Relaxed structures from a DFT study of interstitial Mn in Ga2O3 (R-3c)

They can include metastable forms and reference structures, such as a clean host or a free molecule. Learned potentials proposed many of the starting structures, and made any amorphous part.

A periodic cell (Ga32MnO48, charge +3, atomic moments summing to 1.9 μB), relaxed in r2SCAN:
81
Lattice="-4.9855 -8.6352 0 -9.971 0 0 -4.9855 -2.8784 -8.9624" pbc="T T T"
Ga -9.968 -8.657 -8.687
Ga -12.482 -4.31 -8.686
Ga -7.462 -4.307 -8.686
Ga -14.955 -8.638 -8.477
O -9.157 -7.07 -7.932
O -11.516 -5.806 -7.932
O -9.24 -4.398 -7.93
O -13.939 -10.065 -7.806
O -8.982 -10.073 -7.842
O -16.7 -8.801 -7.805
O -11.675 -8.738 -7.802
O -14.23 -7.042 -7.806
O -6.535 -5.743 -7.803
O -14.201 -4.455 -7.842
O -11.701 -2.788 -7.802
O -6.728 -2.743 -7.841
Ga -12.501 -7.196 -7.035
Ga -7.462 -7.228 -7.032
Ga -9.951 -2.852 -7.033
Ga -4.984 -2.879 -7.035
Ga -9.973 -5.761 -6.821
Ga -17.458 -10.084 -6.416
Ga -12.451 -10.081 -6.417
Ga -14.96 -5.745 -6.417
O -15.707 -10.234 -5.603
O -10.733 -10.231 -5.597
O -13.199 -8.493 -5.603
O -8.226 -8.482 -5.592
O -15.961 -7.187 -5.6
O -10.82 -7.136 -5.555
O -13.199 -5.909 -5.595
O -8.35 -5.809 -5.553
O -10.738 -4.333 -5.556
O -5.717 -4.185 -5.595
O -13.462 -2.861 -5.596
O -8.485 -2.887 -5.592
Ga -9.952 -8.715 -4.79
Ga -14.955 -8.637 -4.783
Ga -12.539 -4.296 -4.792
Ga -7.419 -4.264 -4.789
Mn -9.969 -5.758 -4.481
Ga -12.521 -7.251 -4.172
Ga -7.4 -7.219 -4.17
Ga -4.985 -2.879 -4.179
Ga -9.988 -2.801 -4.17
O -6.479 -8.655 -3.366
O -11.455 -8.629 -3.369
O -14.223 -7.331 -3.366
O -9.202 -7.183 -3.406
O -11.589 -5.708 -3.408
O -6.74 -5.606 -3.366
O -9.118 -4.379 -3.407
O -3.978 -4.329 -3.361
O -11.714 -3.034 -3.37
O -6.741 -3.022 -3.359
O -9.207 -1.284 -3.365
O -4.233 -1.282 -3.358
Ga -4.98 -5.77 -2.544
Ga -7.489 -1.435 -2.545
Ga -2.482 -1.432 -2.545
Ga -9.97 -5.758 -2.141
Ga -9.99 -8.666 -1.926
Ga -14.956 -8.637 -1.927
Ga -12.479 -4.288 -1.93
Ga -7.442 -4.321 -1.927
O -8.24 -8.729 -1.159
O -13.406 -5.773 -1.159
O -5.712 -4.475 -1.156
O -8.267 -2.778 -1.16
O -3.241 -2.715 -1.157
O -6.002 -1.452 -1.154
O -13.212 -8.773 -1.12
O -5.74 -7.062 -1.119
O -10.959 -1.444 -1.12
O -10.702 -7.12 -1.03
O -8.426 -5.711 -1.029
O -10.784 -4.447 -1.031
Ga -4.985 -2.88 -0.484
Ga -12.48 -7.209 -0.274
Ga -7.459 -7.207 -0.275
Ga -9.974 -2.86 -0.276

A periodic cell (Ga32MnO48, charge +3, atomic moments summing to 3.9 μB), relaxed in r2SCAN with forces of up to 0.35 eV/Å left:
81
Lattice="-4.9855 -8.6352 0 -9.971 0 0 -4.9855 -2.8784 -8.9624" pbc="T T T"
Ga -9.979 -8.665 -8.691
Ga -12.488 -4.315 -8.689
Ga -7.466 -4.301 -8.699
Ga -14.964 -8.62 -8.452
O -9.152 -7.075 -7.971
O -9.249 -4.368 -7.963
O -11.515 -5.808 -7.942
O -13.947 -10.052 -7.791
O -8.996 -10.075 -7.826
O -16.711 -8.798 -7.786
O -11.676 -8.739 -7.79
O -14.217 -7.036 -7.79
O -6.514 -5.728 -7.825
O -14.195 -4.451 -7.837
O -11.719 -2.796 -7.788
O -6.74 -2.744 -7.835
Ga -12.488 -7.191 -7.019
Ga -7.457 -7.197 -7.042
Ga -4.992 -2.884 -7.034
Ga -9.966 -2.84 -7.043
Ga -9.936 -5.754 -6.88
Ga -17.471 -10.075 -6.404
Ga -12.468 -10.081 -6.411
Ga -14.946 -5.751 -6.417
O -8.275 -5.821 -5.689
O -15.715 -10.243 -5.599
O -10.752 -10.235 -5.591
O -13.191 -8.488 -5.58
O -8.253 -8.472 -5.579
O -15.946 -7.197 -5.606
O -10.812 -7.11 -5.582
O -13.189 -5.907 -5.565
O -10.737 -4.376 -5.569
O -5.703 -4.188 -5.604
O -13.466 -2.854 -5.582
O -8.505 -2.906 -5.583
Ga -9.982 -8.718 -4.796
Ga -14.959 -8.641 -4.782
Ga -12.556 -4.287 -4.764
Ga -7.41 -4.29 -4.836
Mn -9.983 -5.758 -4.478
Ga -7.412 -7.232 -4.191
Ga -5.005 -2.876 -4.175
Ga -9.986 -2.799 -4.16
Ga -12.556 -7.226 -4.119
O -6.499 -8.663 -3.375
O -11.46 -8.611 -3.372
O -14.262 -7.329 -3.352
O -9.229 -7.142 -3.388
O -6.778 -5.611 -3.392
O -9.153 -4.407 -3.376
O -11.714 -3.045 -3.379
O -6.773 -3.027 -3.376
O -9.214 -1.282 -3.365
O -4.25 -1.273 -3.356
O -11.69 -5.696 -3.267
O -4.019 -4.32 -3.349
Ga -2.493 -1.442 -2.552
Ga -5.021 -5.766 -2.539
Ga -7.499 -1.435 -2.545
Ga -10.029 -5.763 -2.078
Ga -10 -8.676 -1.91
Ga -14.973 -8.633 -1.922
Ga -12.506 -4.319 -1.914
Ga -7.477 -4.324 -1.939
O -8.246 -8.72 -1.168
O -5.748 -4.48 -1.167
O -8.289 -2.777 -1.167
O -3.252 -2.719 -1.17
O -6.019 -1.464 -1.165
O -13.225 -8.77 -1.122
O -5.771 -7.066 -1.119
O -13.45 -5.789 -1.132
O -10.968 -1.442 -1.131
O -10.715 -7.146 -0.993
O -8.45 -5.707 -1.016
O -10.811 -4.441 -0.987
Ga -4.999 -2.895 -0.505
Ga -12.497 -7.214 -0.257
Ga -7.479 -7.2 -0.267
Ga -9.985 -2.851 -0.268

A periodic cell (Ga32MnO48, charge +1, atomic moments summing to 3.8 μB), relaxed in r2SCAN with forces of up to 0.21 eV/Å left:
81
Lattice="-4.9855 -8.6352 0 -9.971 0 0 -4.9855 -2.8784 -8.9624" pbc="T T T"
Ga -9.975 -8.651 -8.682
Ga -12.472 -4.307 -8.681
Ga -7.463 -4.315 -8.682
Ga -14.954 -8.633 -8.53
O -9.173 -7.069 -7.914
O -11.506 -5.792 -7.913
O -9.231 -4.403 -7.913
O -13.96 -10.075 -7.822
O -8.995 -10.072 -7.841
O -16.7 -8.774 -7.821
O -11.694 -8.766 -7.832
O -14.203 -7.052 -7.819
O -6.498 -5.748 -7.836
O -14.192 -4.444 -7.842
O -11.715 -2.755 -7.833
O -6.722 -2.754 -7.842
Ga -12.471 -7.211 -7.012
Ga -7.459 -7.199 -7.015
Ga -9.978 -2.857 -7.014
Ga -4.984 -2.88 -7.025
Ga -9.966 -5.752 -6.75
Ga -17.456 -10.074 -6.424
Ga -12.459 -10.082 -6.426
Ga -14.951 -5.753 -6.426
O -15.714 -10.19 -5.605
O -10.737 -10.232 -5.601
O -13.229 -8.519 -5.603
O -8.232 -8.5 -5.608
O -10.96 -7.265 -5.605
O -15.919 -7.203 -5.604
O -13.211 -5.895 -5.61
O -8.161 -5.865 -5.618
O -5.713 -4.188 -5.603
O -10.785 -4.143 -5.612
O -13.461 -2.856 -5.601
O -8.466 -2.882 -5.61
Ga -9.957 -8.705 -4.78
Ga -14.954 -8.637 -4.777
Ga -12.53 -4.295 -4.782
Ga -7.425 -4.276 -4.785
Mn -9.969 -5.758 -4.474
Ga -12.516 -7.24 -4.177
Ga -7.41 -7.223 -4.18
Ga -4.986 -2.88 -4.185
Ga -9.982 -2.811 -4.182
O -6.479 -8.662 -3.361
O -11.474 -8.633 -3.352
O -9.153 -7.379 -3.351
O -14.228 -7.328 -3.359
O -6.73 -5.622 -3.353
O -4.023 -4.313 -3.357
O -8.977 -4.246 -3.358
O -11.707 -3.018 -3.354
O -6.711 -2.997 -3.359
O -9.203 -1.284 -3.361
O -4.226 -1.328 -3.357
O -11.785 -5.651 -3.346
Ga -4.99 -5.763 -2.536
Ga -7.481 -1.434 -2.537
Ga -2.484 -1.443 -2.538
Ga -9.975 -5.764 -2.206
Ga -9.962 -8.659 -1.948
Ga -14.957 -8.637 -1.936
Ga -12.483 -4.318 -1.947
Ga -7.469 -4.305 -1.95
O -13.219 -8.762 -1.12
O -8.225 -8.762 -1.128
O -5.749 -7.073 -1.12
O -13.443 -5.769 -1.125
O -5.738 -4.464 -1.142
O -8.246 -2.75 -1.129
O -3.241 -2.743 -1.14
O -10.946 -1.444 -1.12
O -5.98 -1.441 -1.139
O -10.71 -7.114 -1.047
O -8.434 -5.723 -1.047
O -10.769 -4.447 -1.046
Ga -4.987 -2.883 -0.43
Ga -12.478 -7.201 -0.279
Ga -7.469 -7.21 -0.281
Ga -9.966 -2.865 -0.279

A periodic cell (Ga32MnO48, charge +5, atomic moments summing to 2 μB), relaxed in r2SCAN with forces of up to 0.11 eV/Å left:
81
Lattice="-4.9855 -8.6352 0 -9.971 0 0 -4.9855 -2.8784 -8.9624" pbc="T T T"
Ga -14.948 -8.692 -8.629
Ga -9.914 -8.614 -8.628
Ga -12.494 -4.291 -8.628
O -11.728 -8.68 -7.909
O -14.101 -7.086 -7.911
O -11.533 -5.831 -7.91
O -13.912 -10.128 -7.774
O -8.951 -10.031 -7.836
O -16.656 -8.811 -7.836
O -9.19 -6.998 -7.77
O -6.614 -5.679 -7.779
O -14.259 -4.472 -7.772
O -9.068 -4.38 -7.779
O -6.718 -2.901 -7.777
O -11.751 -2.749 -7.833
Ga -7.436 -7.297 -7.064
Ga -10.061 -2.863 -7.062
Ga -4.906 -2.803 -7.064
Ga -12.453 -7.2 -6.813
Ga -7.47 -4.321 -6.602
Ga -17.437 -10.078 -6.404
Ga -12.477 -10.031 -6.358
Ga -14.893 -5.761 -6.359
Ga -9.989 -5.808 -6.356
O -10.717 -10.224 -5.653
O -15.937 -7.19 -5.654
O -10.703 -4.188 -5.653
O -15.663 -10.223 -5.617
O -13.209 -8.502 -5.55
O -8.229 -8.471 -5.617
O -13.465 -2.907 -5.616
O -10.949 -7.206 -5.548
O -13.2 -5.896 -5.55
O -8.226 -5.691 -5.457
O -5.907 -4.294 -5.456
O -8.275 -2.979 -5.458
Ga -9.976 -8.651 -4.762
Ga -14.945 -8.617 -4.762
Ga -12.435 -4.331 -4.761
Ga -7.491 -7.25 -4.213
Ga -4.917 -2.876 -4.209
Ga -9.989 -2.831 -4.212
Mn -7.466 -4.322 -4.1
Ga -12.45 -7.199 -4.042
O -6.464 -8.632 -3.41
O -9.201 -7.305 -3.37
O -4.011 -4.33 -3.37
O -11.7 -3.031 -3.409
O -9.185 -1.32 -3.369
O -4.231 -1.295 -3.407
O -11.475 -8.674 -3.33
O -14.215 -7.305 -3.328
O -6.733 -5.697 -3.305
O -11.664 -5.616 -3.329
O -9.022 -4.266 -3.307
O -6.641 -3.001 -3.303
Ga -2.478 -1.442 -2.727
Ga -9.941 -5.785 -2.471
Ga -4.962 -5.729 -2.469
Ga -7.495 -1.447 -2.47
Ga -14.936 -8.609 -1.96
Ga -9.987 -8.647 -1.958
Ga -12.432 -4.342 -1.959
O -8.214 -8.742 -1.206
O -3.266 -2.762 -1.206
O -10.92 -1.463 -1.206
O -13.225 -8.782 -1.091
O -10.697 -7.082 -1.092
O -5.744 -7.084 -1.072
O -8.462 -5.799 -1.068
O -13.434 -5.738 -1.09
O -10.717 -4.435 -1.077
O -5.688 -4.447 -1.065
O -8.249 -2.721 -1.068
O -5.938 -1.447 -1.07
Ga -7.467 -4.321 -0.592
Ga -12.453 -7.2 -0.32
Ga -7.473 -7.246 -0.295
Ga -9.997 -2.854 -0.296
Ga -4.933 -2.864 -0.296
Ga -2.482 -1.444 -0.092

A periodic cell (Ga32MnO48, charge +7), relaxed in r2SCAN with forces of up to 0.20 eV/Å left:
81
Lattice="-4.9855 -8.6352 0 -9.971 0 0 -4.9855 -2.8784 -8.9624" pbc="T T T"
Ga -9.96 -8.671 -8.684
Ga -12.49 -4.318 -8.687
Ga -7.458 -4.294 -8.697
Ga -14.96 -8.633 -8.424
O -9.121 -7.081 -7.962
O -11.528 -5.833 -7.957
O -9.246 -4.375 -7.951
O -8.978 -10.07 -7.827
O -13.919 -10.05 -7.8
O -16.698 -8.832 -7.791
O -11.656 -8.736 -7.787
O -14.249 -7.026 -7.798
O -6.549 -5.727 -7.79
O -14.199 -4.457 -7.836
O -11.707 -2.816 -7.783
O -6.732 -2.744 -7.831
Ga -7.43 -7.251 -7.08
Ga -12.526 -7.21 -7.079
Ga -9.948 -2.82 -7.085
Ga -4.983 -2.877 -7.037
Ga -9.966 -5.77 -6.929
Ga -17.458 -10.085 -6.418
Ga -12.454 -10.082 -6.42
Ga -14.954 -5.747 -6.417
O -15.704 -10.254 -5.609
O -10.757 -10.253 -5.587
O -13.182 -8.48 -5.609
O -8.246 -8.425 -5.563
O -15.978 -7.177 -5.609
O -13.141 -5.916 -5.574
O -5.686 -4.194 -5.587
O -8.523 -2.93 -5.57
O -13.468 -2.832 -5.582
O -10.711 -7.067 -5.54
O -8.468 -5.749 -5.536
O -10.725 -4.467 -5.533
Ga -9.964 -8.769 -4.803
Ga -14.954 -8.635 -4.803
Ga -12.581 -4.264 -4.798
Ga -7.368 -4.241 -4.799
Mn -9.967 -5.755 -4.481
Ga -12.567 -7.271 -4.162
Ga -7.357 -7.255 -4.162
Ga -4.983 -2.879 -4.158
Ga -9.977 -2.743 -4.158
O -6.47 -8.684 -3.378
O -11.415 -8.585 -3.388
O -14.252 -7.321 -3.375
O -9.215 -7.045 -3.43
O -11.475 -5.763 -3.425
O -6.801 -5.6 -3.39
O -9.229 -4.446 -3.422
O -3.961 -4.338 -3.351
O -11.695 -3.088 -3.398
O -6.756 -3.035 -3.352
O -9.181 -1.261 -3.374
O -4.235 -1.261 -3.352
Ga -4.987 -5.769 -2.546
Ga -7.485 -1.434 -2.541
Ga -2.482 -1.431 -2.542
Ga -9.985 -5.754 -2.035
Ga -9.992 -8.701 -1.874
Ga -14.956 -8.64 -1.924
Ga -12.51 -4.266 -1.883
Ga -7.418 -4.308 -1.883
O -8.234 -8.702 -1.175
O -13.393 -5.789 -1.171
O -5.694 -4.493 -1.166
O -8.287 -2.782 -1.176
O -3.243 -2.685 -1.17
O -6.022 -1.469 -1.16
O -13.208 -8.772 -1.129
O -5.742 -7.059 -1.127
O -10.963 -1.447 -1.134
O -10.696 -7.146 -1.006
O -8.418 -5.687 -1.009
O -10.821 -4.437 -1.002
Ga -4.982 -2.887 -0.539
Ga -12.484 -7.223 -0.263
Ga -7.451 -7.198 -0.274
Ga -9.983 -2.847 -0.279

A periodic cell (Ga32MnO48, charge +7, atomic moments summing to 3.8 μB), relaxed in r2SCAN with forces of up to 0.16 eV/Å left:
81
Lattice="-4.9855 -8.6352 0 -9.971 0 0 -4.9855 -2.8784 -8.9624" pbc="T T T"
Ga -9.97 -8.659 -8.683
Ga -12.49 -4.325 -8.688
Ga -7.484 -4.298 -8.697
Ga -14.972 -8.633 -8.431
O -9.143 -7.071 -7.974
O -11.536 -5.833 -7.974
O -9.264 -4.371 -7.973
O -13.933 -10.053 -7.784
O -8.989 -10.07 -7.829
O -16.716 -8.82 -7.782
O -11.669 -8.733 -7.783
O -14.254 -7.026 -7.781
O -6.559 -5.727 -7.784
O -14.212 -4.461 -7.847
O -11.718 -2.811 -7.778
O -6.741 -2.741 -7.841
Ga -12.518 -7.188 -7.043
Ga -7.477 -7.244 -7.042
Ga -4.994 -2.881 -7.044
Ga -9.952 -2.84 -7.048
Ga -9.983 -5.757 -6.905
Ga -17.47 -10.069 -6.39
Ga -12.481 -10.084 -6.395
Ga -14.957 -5.756 -6.388
O -15.717 -10.244 -5.593
O -10.757 -10.23 -5.599
O -13.202 -8.483 -5.589
O -8.247 -8.454 -5.566
O -15.991 -7.177 -5.593
O -10.778 -7.086 -5.566
O -13.186 -5.916 -5.571
O -8.441 -5.777 -5.569
O -10.736 -4.414 -5.568
O -5.719 -4.187 -5.601
O -13.477 -2.855 -5.602
O -8.513 -2.906 -5.576
Ga -9.977 -8.717 -4.799
Ga -14.973 -8.632 -4.791
Ga -12.552 -4.281 -4.804
Ga -7.42 -4.267 -4.802
Mn -9.982 -5.758 -4.478
Ga -12.546 -7.25 -4.154
Ga -7.413 -7.235 -4.154
Ga -4.993 -2.882 -4.166
Ga -9.991 -2.798 -4.158
O -6.488 -8.662 -3.355
O -11.453 -8.61 -3.378
O -14.246 -7.33 -3.354
O -9.228 -7.102 -3.389
O -11.524 -5.739 -3.389
O -6.778 -5.601 -3.386
O -9.188 -4.429 -3.389
O -3.974 -4.338 -3.366
O -11.719 -3.064 -3.39
O -6.764 -3.033 -3.367
O -9.21 -1.285 -3.357
O -4.248 -1.271 -3.364
Ga -5.007 -5.759 -2.569
Ga -7.486 -1.431 -2.559
Ga -2.494 -1.449 -2.567
Ga -9.984 -5.761 -2.052
Ga -10.011 -8.676 -1.908
Ga -14.973 -8.636 -1.911
Ga -12.489 -4.275 -1.914
Ga -7.445 -4.329 -1.914
O -8.246 -8.706 -1.179
O -13.406 -5.79 -1.173
O -5.709 -4.491 -1.175
O -8.294 -2.784 -1.173
O -3.249 -2.697 -1.174
O -6.031 -1.464 -1.172
O -13.226 -8.774 -1.115
O -5.753 -7.056 -1.111
O -10.978 -1.447 -1.126
O -10.701 -7.146 -0.982
O -8.43 -5.684 -0.984
O -10.822 -4.446 -0.983
Ga -4.992 -2.884 -0.524
Ga -12.482 -7.217 -0.259
Ga -7.475 -7.19 -0.269
Ga -9.994 -2.859 -0.276

A periodic cell (Ga32MnO48, charge +2, atomic moments summing to 1 μB), relaxed in r2SCAN with forces of up to 0.23 eV/Å left:
81
Lattice="-4.9855 -8.6352 0 -9.971 0 0 -4.9855 -2.8784 -8.9624" pbc="T T T"
Ga -9.969 -8.654 -8.685
Ga -12.478 -4.308 -8.685
Ga -7.463 -4.309 -8.684
Ga -14.955 -8.638 -8.518
O -9.167 -7.071 -7.914
O -11.512 -5.796 -7.916
O -9.233 -4.402 -7.916
O -13.948 -10.069 -7.818
O -8.987 -10.074 -7.843
O -16.697 -8.794 -7.818
O -11.681 -8.748 -7.811
O -14.221 -7.048 -7.817
O -6.524 -5.746 -7.811
O -14.199 -4.449 -7.843
O -11.704 -2.778 -7.811
O -6.724 -2.748 -7.843
Ga -12.492 -7.2 -7.024
Ga -7.458 -7.223 -7.023
Ga -9.957 -2.856 -7.019
Ga -4.985 -2.879 -7.027
Ga -9.973 -5.755 -6.778
Ga -17.455 -10.082 -6.421
Ga -12.454 -10.08 -6.421
Ga -14.957 -5.75 -6.421
O -15.71 -10.217 -5.602
O -10.731 -10.225 -5.599
O -13.209 -8.501 -5.601
O -8.229 -8.494 -5.605
O -15.947 -7.193 -5.601
O -10.885 -7.175 -5.572
O -13.206 -5.902 -5.605
O -8.284 -5.849 -5.569
O -10.739 -4.258 -5.565
O -5.722 -4.189 -5.596
O -13.457 -2.864 -5.596
O -8.47 -2.883 -5.604
Ga -9.956 -8.697 -4.785
Ga -14.955 -8.636 -4.78
Ga -12.522 -4.302 -4.789
Ga -7.434 -4.278 -4.788
Mn -9.97 -5.758 -4.481
Ga -12.506 -7.238 -4.173
Ga -7.418 -7.214 -4.172
Ga -4.985 -2.881 -4.181
Ga -9.984 -2.819 -4.176
O -6.483 -8.653 -3.365
O -11.471 -8.633 -3.357
O -14.218 -7.327 -3.365
O -9.202 -7.258 -3.396
O -11.656 -5.667 -3.392
O -6.735 -5.614 -3.356
O -9.055 -4.341 -3.39
O -3.993 -4.324 -3.36
O -11.711 -3.022 -3.357
O -6.732 -3.015 -3.36
O -9.21 -1.291 -3.363
O -4.231 -1.3 -3.359
Ga -4.984 -5.766 -2.54
Ga -7.487 -1.437 -2.541
Ga -2.485 -1.434 -2.54
Ga -9.968 -5.761 -2.184
Ga -9.983 -8.661 -1.942
Ga -14.956 -8.637 -1.934
Ga -12.482 -4.293 -1.938
Ga -7.449 -4.316 -1.938
O -8.236 -8.739 -1.151
O -8.26 -2.768 -1.151
O -13.217 -8.769 -1.119
O -5.742 -7.067 -1.119
O -13.417 -5.77 -1.15
O -5.719 -4.468 -1.144
O -3.244 -2.722 -1.143
O -10.953 -1.442 -1.119
O -5.992 -1.448 -1.143
O -10.708 -7.114 -1.046
O -8.429 -5.721 -1.045
O -10.774 -4.445 -1.047
Ga -4.986 -2.879 -0.443
Ga -12.478 -7.207 -0.277
Ga -7.462 -7.208 -0.276
Ga -9.972 -2.862 -0.276

A periodic cell (Ga32MnO48, charge +2, atomic moments summing to 2.9 μB), relaxed in r2SCAN with forces of up to 0.18 eV/Å left:
81
Lattice="-4.9855 -8.6352 0 -9.971 0 0 -4.9855 -2.8784 -8.9624" pbc="T T T"
Ga -9.969 -8.661 -8.692
Ga -12.48 -4.307 -8.68
Ga -7.471 -4.315 -8.681
Ga -14.949 -8.643 -8.516
O -9.158 -7.082 -7.923
O -11.513 -5.801 -7.924
O -9.237 -4.421 -7.9
O -13.956 -10.084 -7.818
O -8.986 -10.077 -7.844
O -16.692 -8.798 -7.816
O -11.692 -8.774 -7.841
O -14.22 -7.052 -7.815
O -6.524 -5.746 -7.809
O -14.2 -4.447 -7.834
O -11.7 -2.782 -7.805
O -6.73 -2.759 -7.844
Ga -12.486 -7.224 -7.035
Ga -7.456 -7.224 -7.026
Ga -9.954 -2.869 -7.013
Ga -4.99 -2.882 -7.029
Ga -9.986 -5.801 -6.778
Ga -17.455 -10.084 -6.423
Ga -12.463 -10.092 -6.428
Ga -14.954 -5.752 -6.418
O -10.945 -7.265 -5.659
O -15.714 -10.234 -5.594
O -10.739 -10.243 -5.608
O -13.237 -8.524 -5.613
O -8.231 -8.493 -5.605
O -15.951 -7.196 -5.605
O -13.206 -5.901 -5.606
O -8.283 -5.837 -5.553
O -5.718 -4.194 -5.59
O -13.456 -2.863 -5.595
O -8.476 -2.892 -5.589
O -10.731 -4.278 -5.541
Ga -9.969 -8.711 -4.815
Ga -14.964 -8.643 -4.781
Ga -12.533 -4.3 -4.784
Ga -7.418 -4.265 -4.757
Mn -9.97 -5.758 -4.481
Ga -12.522 -7.252 -4.204
Ga -7.408 -7.216 -4.178
Ga -4.977 -2.874 -4.18
Ga -9.972 -2.805 -4.147
O -6.484 -8.653 -3.366
O -11.464 -8.624 -3.372
O -14.223 -7.322 -3.372
O -9.209 -7.239 -3.42
O -11.658 -5.68 -3.408
O -6.735 -5.615 -3.355
O -3.99 -4.321 -3.356
O -11.709 -3.024 -3.356
O -9.202 -1.273 -3.353
O -4.227 -1.283 -3.368
O -8.996 -4.251 -3.302
O -6.703 -2.992 -3.348
Ga -4.986 -5.765 -2.543
Ga -7.478 -1.424 -2.534
Ga -2.486 -1.432 -2.538
Ga -9.955 -5.716 -2.183
Ga -14.95 -8.634 -1.932
Ga -9.986 -8.648 -1.948
Ga -12.484 -4.292 -1.935
Ga -7.455 -4.292 -1.926
O -8.241 -8.734 -1.156
O -13.416 -5.77 -1.152
O -13.21 -8.757 -1.117
O -10.703 -7.096 -1.061
O -5.74 -7.069 -1.127
O -5.721 -4.465 -1.147
O -8.249 -2.741 -1.121
O -3.248 -2.718 -1.145
O -10.955 -1.439 -1.118
O -5.985 -1.433 -1.143
O -8.428 -5.715 -1.037
O -10.783 -4.434 -1.038
Ga -4.992 -2.873 -0.445
Ga -12.47 -7.201 -0.28
Ga -7.461 -7.209 -0.282
Ga -9.971 -2.855 -0.269

A periodic cell (Ga32MnO48, charge +2, atomic moments summing to 4.8 μB), relaxed in r2SCAN with forces of up to 0.18 eV/Å left:
81
Lattice="-4.9855 -8.6352 0 -9.971 0 0 -4.9855 -2.8784 -8.9624" pbc="T T T"
Ga -9.973 -8.657 -8.695
Ga -12.48 -4.306 -8.695
Ga -7.459 -4.31 -8.695
Ga -14.955 -8.636 -8.466
O -9.155 -7.072 -7.958
O -11.515 -5.807 -7.959
O -9.239 -4.393 -7.956
O -13.954 -10.081 -7.792
O -8.995 -10.068 -7.834
O -16.706 -8.781 -7.791
O -11.682 -8.768 -7.824
O -14.205 -7.046 -7.791
O -6.505 -5.735 -7.824
O -14.189 -4.447 -7.833
O -11.723 -2.766 -7.823
O -6.726 -2.757 -7.832
Ga -12.464 -7.214 -7.023
Ga -7.461 -7.191 -7.024
Ga -9.985 -2.868 -7.023
Ga -4.985 -2.88 -7.029
Ga -9.969 -5.759 -6.849
Ga -17.462 -10.068 -6.414
Ga -12.466 -10.091 -6.414
Ga -14.941 -5.752 -6.414
O -10.882 -7.197 -5.667
O -8.266 -5.833 -5.667
O -10.76 -4.25 -5.668
O -15.714 -10.218 -5.595
O -10.744 -10.237 -5.598
O -13.209 -8.505 -5.595
O -8.243 -8.476 -5.58
O -15.945 -7.19 -5.595
O -13.184 -5.898 -5.581
O -5.708 -4.192 -5.597
O -13.46 -2.851 -5.596
O -8.483 -2.905 -5.578
Ga -9.978 -8.706 -4.799
Ga -14.956 -8.637 -4.78
Ga -12.517 -4.28 -4.798
Ga -7.416 -4.291 -4.797
Mn -9.97 -5.759 -4.481
Ga -12.525 -7.225 -4.164
Ga -7.423 -7.236 -4.164
Ga -4.984 -2.88 -4.182
Ga -9.963 -2.81 -4.163
O -6.481 -8.665 -3.365
O -11.457 -8.611 -3.383
O -14.232 -7.324 -3.364
O -6.757 -5.618 -3.381
O -3.995 -4.326 -3.367
O -11.697 -3.041 -3.382
O -6.731 -3.011 -3.367
O -9.196 -1.28 -3.364
O -4.227 -1.299 -3.367
O -9.18 -7.267 -3.293
O -11.674 -5.683 -3.295
O -9.058 -4.32 -3.294
Ga -4.999 -5.764 -2.548
Ga -7.475 -1.425 -2.547
Ga -2.479 -1.449 -2.547
Ga -9.971 -5.758 -2.113
Ga -14.956 -8.637 -1.932
Ga -9.956 -8.648 -1.939
Ga -12.479 -4.325 -1.937
Ga -7.477 -4.302 -1.939
O -5.735 -4.471 -1.171
O -3.234 -2.736 -1.17
O -5.987 -1.436 -1.169
O -13.214 -8.76 -1.129
O -8.217 -8.75 -1.138
O -5.752 -7.07 -1.129
O -13.436 -5.781 -1.138
O -8.258 -2.748 -1.138
O -10.946 -1.448 -1.128
O -10.702 -7.124 -1.005
O -8.425 -5.71 -1.002
O -10.785 -4.445 -1.004
Ga -4.986 -2.88 -0.496
Ga -12.482 -7.206 -0.266
Ga -7.461 -7.211 -0.267
Ga -9.968 -2.859 -0.266

A periodic cell (Ga32MnO48, charge +4, atomic moments summing to 2.9 μB), relaxed in r2SCAN:
81
Lattice="-4.9855 -8.6352 0 -9.971 0 0 -4.9855 -2.8784 -8.9624" pbc="T T T"
Ga -9.965 -8.661 -8.691
Ga -12.488 -4.31 -8.69
Ga -7.457 -4.301 -8.692
Ga -14.956 -8.636 -8.436
O -9.139 -7.073 -7.959
O -11.525 -5.818 -7.959
O -9.244 -4.377 -7.959
O -13.928 -10.058 -7.794
O -8.979 -10.071 -7.839
O -16.7 -8.814 -7.792
O -11.661 -8.733 -7.789
O -14.238 -7.034 -7.792
O -6.545 -5.734 -7.789
O -14.201 -4.458 -7.839
O -11.704 -2.802 -7.789
O -6.731 -2.741 -7.838
Ga -12.507 -7.195 -7.05
Ga -9.947 -2.84 -7.051
Ga -7.455 -7.235 -7.05
Ga -4.984 -2.879 -7.042
Ga -9.968 -5.756 -6.897
Ga -17.461 -10.083 -6.411
Ga -12.451 -10.083 -6.412
Ga -14.956 -5.744 -6.411
O -15.707 -10.246 -5.601
O -10.737 -10.239 -5.595
O -13.189 -8.487 -5.602
O -8.229 -8.462 -5.578
O -15.973 -7.181 -5.599
O -10.757 -7.095 -5.562
O -13.181 -5.917 -5.579
O -8.417 -5.772 -5.561
O -10.734 -4.409 -5.562
O -5.709 -4.185 -5.593
O -13.465 -2.854 -5.593
O -8.501 -2.898 -5.577
Ga -9.955 -8.731 -4.799
Ga -14.956 -8.637 -4.786
Ga -12.551 -4.287 -4.799
Ga -7.404 -4.257 -4.797
Mn -9.97 -5.758 -4.481
Ga -12.536 -7.26 -4.164
Ga -7.389 -7.229 -4.162
Ga -4.985 -2.88 -4.176
Ga -9.986 -2.785 -4.162
O -6.475 -8.662 -3.368
O -11.44 -8.619 -3.384
O -14.232 -7.331 -3.368
O -9.206 -7.107 -3.4
O -11.523 -5.744 -3.4
O -6.759 -5.599 -3.382
O -9.183 -4.421 -3.4
O -3.968 -4.336 -3.362
O -11.711 -3.055 -3.384
O -6.751 -3.03 -3.36
O -9.203 -1.278 -3.367
O -4.233 -1.27 -3.36
Ga -2.48 -1.433 -2.551
Ga -4.984 -5.772 -2.55
Ga -7.489 -1.434 -2.549
Ga -9.973 -5.761 -2.065
Ga -9.993 -8.677 -1.91
Ga -14.956 -8.637 -1.919
Ga -12.485 -4.281 -1.912
Ga -7.434 -4.321 -1.911
O -8.237 -8.714 -1.173
O -13.396 -5.782 -1.172
O -5.702 -4.482 -1.169
O -8.279 -2.784 -1.173
O -3.24 -2.702 -1.17
O -6.012 -1.459 -1.167
O -13.209 -8.776 -1.123
O -5.74 -7.058 -1.123
O -10.962 -1.445 -1.123
O -10.697 -7.14 -1.002
O -8.415 -5.698 -1.002
O -10.802 -4.443 -1.002
Ga -4.984 -2.881 -0.525
Ga -12.484 -7.215 -0.27
Ga -7.453 -7.207 -0.271
Ga -9.976 -2.855 -0.271
